Calculated properties

Na2CdTiO4 [I-4] by PBEsol → second-order elastic constant C33 72.68 GPa, second-order elastic constant C44 33.46 GPa, Voigt-Reuss-Hill Poisson ratio ν_VRH 0.353, vL (polycrystal) 4.978 km/s, transverse acoustic velocity vT in polycrystalline form 2.375 km/s, elastic Debye temperature θD 322.9 K
ordered Na0.5Li0.5ScSe2 [I-4, tetragonal] by r2SCAN → formation energy -1.63 eV/atom
Sc3ZnAlIn intermetallic [I4/mmm, tetragonal] by WC (remark: doubtful: it includes the strain energy of another functional's geometry) → mixing enthalpy with respect to P4/mmm Sc3ZnAl2 and P4/mmm Sc3ZnIn2 12.85 meV per atom
ordered V2Ga0.5Al0.5N [P-6m2, hexagonal] by PET-MAD-S 1.6 (machine-learned potential) → frequency of the lowest Γ-point optical mode (negative values denote imaginary frequencies) 112.2 cm⁻¹
TeO3 [R-3c, rhombohedral], ε_[0001] = +3%, uniaxial by r2SCAN → volume per atom 11.6 Å³/atom [observed: unstrained TeO3 (R-3c): volume 11.35 Å³/atom (diffraction)]
calcium gallium aluminum sulfide CaGaAlS4 [P4/nbm, tetragonal] by PBEsol → static k value 10.8
AgCu3 intermetallic [Pmmm, orthorhombic] by PBEsol → computed energy gap 0.00 eV
SrCaPBr [R3m, rhombohedral] by mBEEF → computed energy gap 2.26 eV
In4Al2PSb5 [P3m1, trigonal], (0001) biaxial strain, ε∥ = +3%, ε⊥ = 0 by r2SCAN (remark: without LO-TO splitting) → ω_max(Γ) 324 cm⁻¹
BaSrPtZn [R3m] by SevenNet-l3i5 (machine-learned potential) (remark: without LO-TO splitting) → ω_max(Γ) 165 cm⁻¹
Ti2CAs [P63/mmc] by PBEsol → frequency of the lowest Γ-point optical mode (negative values denote imaginary frequencies) 121.4 cm⁻¹, phonon contribution to the basal-plane electrical resistivity at 300 K 34.22 μΩ-cm, ρc (phonon-limited, 300 K) 18.75 μΩ-cm, electron-phonon coupling strength λ 0.503, mean free path le of conduction electrons at 300 K 4.673 nm
silver manganese indium selenide AgMnInSe3 [P1, triclinic] by PBEsol (remark: doubtful: the gap is so narrow that the bands may be inverted) → electron band mass 0.09 m₀
tungsten zirconium germanide WZrGe2 [P-6m2, hexagonal], keeping the WTiGe2 lattice by optB88-vdW (remark: doubtful) → density of electronic states g(E) within roughly 0.2 eV on either side of the Fermi level 0.568 states/eV per atom
barium tantalum fluoride BaTa2F6 [P-31m, trigonal] by r2SCAN (remark: without LO-TO splitting) → ω_max(Γ) 506 cm⁻¹
TaRhAl intermetallic [Imma, orthorhombic] by MACE-MPA-0 (machine-learned potential) → G_VRH 94.70 GPa, aggregate Young's modulus Y (VRH) 249.1 GPa, Voigt-Reuss-Hill Poisson ratio ν_VRH 0.315, vL (polycrystal) 5.598 km/s, transverse acoustic velocity vT in polycrystalline form 2.909 km/s, elastic Debye temperature θD 389.8 K
WTiCN [R3m], at 7.5 GPa by PET-OMat-S (machine-learned potential) (remark: without LO-TO splitting) → ω_max(Γ) 722 cm⁻¹
2H-NbS2, (0001)-plane biaxial strain: +1.2% by GFN1-xTB (tight binding) (remark: doubtful: it relaxed to a cell whose proportions differ from the given one's by over 8%) → volume per atom 15.9 Å³/atom
gadolinium copper oxide GdCuO2 [P6_3/mmc, hexagonal] by HSE06 → formation energy -2.42 eV/atom
Sr2PtZn [R3m] by PBEsol → density of electronic states g(E) within roughly 0.2 eV on either side of the Fermi level 0.589 states/eV per atom, mean magnitude of the group velocity on the Fermi surface 4.842 10⁵ m/s
ThTeF2 [Pmmn, orthorhombic], [001] axis strained by -2.4%, remaining dimensions unchanged by r2SCAN → frequency of the lowest Γ-point optical mode (negative values denote imaginary frequencies) 67.97 cm⁻¹
BaCaMo4O8 [Amm2], +1.2% uniaxial strain along [001] by HISS+SOC → computed energy gap 0.00 eV
ordered Mg0.2Zn0.8Te [I-4, tetragonal] by PBEsol → maximum phonon frequency at Γ (simulation cell) 252.1 cm⁻¹, hole effective mass (harmonic mean over directions) 0.221 m₀
rubidium lithium selenide RbLiSe [P-6m2, hexagonal] by PBEsol (remark: doubtful) → hole effective mass (harmonic mean over directions) 1.025 m₀
yttrium lead tin oxide Y2PbSnO6 [R-3, rhombohedral] by GW (G0W0 from PBEsol) → computed smallest valence-to-conduction band gap at the same k-point 4.407 eV
RbTaSBr4 [C2, monoclinic] by rVV10 → G_VRH 7.83 GPa, aggregate Young's modulus Y (VRH) 20.19 GPa, Voigt-Reuss-Hill Poisson ratio ν_VRH 0.290, vL (polycrystal) 2.362 km/s, transverse acoustic velocity vT in polycrystalline form 1.285 km/s
K2Na2MgZn3P4 [Fmm2], +3% uniaxial strain along [100], other dimensions held by LDA → computed smallest valence-to-conduction band gap at the same k-point 0.883 eV
Ga4Al2N3P3 [C222, orthorhombic] by MACE-MPA-0 (machine-learned potential) → bulk modulus B 93 GPa
ordered Hf0.5Zr0.5S2 [P-3m1, trigonal] by r2SCAN+D3(BJ) → volume per atom 22.4 Å³/atom
Mo2RhAl9 [P312] by r2SCAN → phonon contribution to the basal-plane electrical resistivity at 300 K 41.06 μΩ-cm, ρc (phonon-limited, 300 K) 56.20 μΩ-cm, electron-phonon coupling strength λ 0.281, mean free path le of conduction electrons at 300 K 8.111 nm
copper zinc aluminum selenide Cu2ZnAl2Se5 [Cm, monoclinic] by PBEsol (remark: without LO-TO splitting) → ω_max(Γ) 381 cm⁻¹
K2CdBr3Cl [Cm] by r2SCAN → volume per atom 31.4 Å³/atom
CrRu2In intermetallic [R-3m, rhombohedral] by optB86b-vdW (remark: not the ground state; doubtful: it includes the strain energy of another functional's geometry) → formation energy 0.21 eV/atom